DFT results

- GeSiO$_{4}$ in Cmmm: PBEsol+D3 calculated minimum direct energy gap 2.490 eV
- Ti$_{12}$In$_{2}$GaSn in P$\bar{6}$m2: DFT-LDA mean density of states in a window of roughly ±0.4 eV centred on E$_{F}$ 1.161 states/eV per atom
- LaAlO$_{3}$ in Imma: GGA-PBE mean atomic volume 11.1 Å3/atom; vs lab value: LaAlO3 (Pm-3m): volume = 11.08 Å³/atom (diffraction)
- Gd$_{3}$MnPb$_{3}$Bi$_{2}$ in P6$_{3}$/mcm: PBE+U formation energy -0.33 eV atom⁻¹
- zinc-blende CdS in F$\bar{4}$3m, +2% uniaxial strain along [001], other dimensions held: PBE+D3 energy difference ΔE with respect to the unstrained lattice 2.229 meV/atom, uniaxial normal stress (compression negative) 1.378 GPa
- Ti3S4Se2, sheet, on the lattice of Zr3S4Se2: GGA-PBEsol EA 5.59 eV
- W$_{3}$MoTeSe$_{7}$ in Pm, +3% biaxial strain in the (001) plane: MACE-MPA-0+D3(BJ) (machine-learned potential) mean atomic volume 22.0 Å3/atom
- Tl2Ga2S3Se in Pm: PET-MAD-S 1.6 (machine-learned potential) (remark: without LO-TO splitting) ω$_{max}$(Γ) 339 cm^-1
- In₂Ga₄ScAlSe₁₂ in P1, No. 1: GGA-PBEsol CBM effective mass 0.18 mₑ
- Ta$_{4}$C in Pm$\bar{3}$m: MACE-MPA-0 (machine-learned potential) mean atomic volume 16.0 Å3/atom
- PbMgFeH$_{6}$ in F$\bar{4}$3m, at 12 GPa: revPBE mean atomic volume 8.3 Å3/atom
- YSc$_{2}$GaN$_{4}$ in P4/mmm: r²SCAN m$_{h}$* (harmonic average over directions) 0.369 mₑ
- Zn$_{4}$TeO$_{7}$ in F$\bar{4}$3m: PBEsol+D3 calculated band gap E$_{g}$ 0.00 eV
- Al$_{2}$SeS in R3m: PBE+D3(BJ) CBM effective mass 0.46 mₑ
- PbHg$_{4}$S$_{5}$ in Imm2, -2% biaxial strain in the (100) plane: DFT-LDA CBM effective mass 0.36 mₑ
- NbCoAl2 in P4/mmm, spins alternating (001) planes: GGA-PBEsol net magnetization 0.00 μB per atom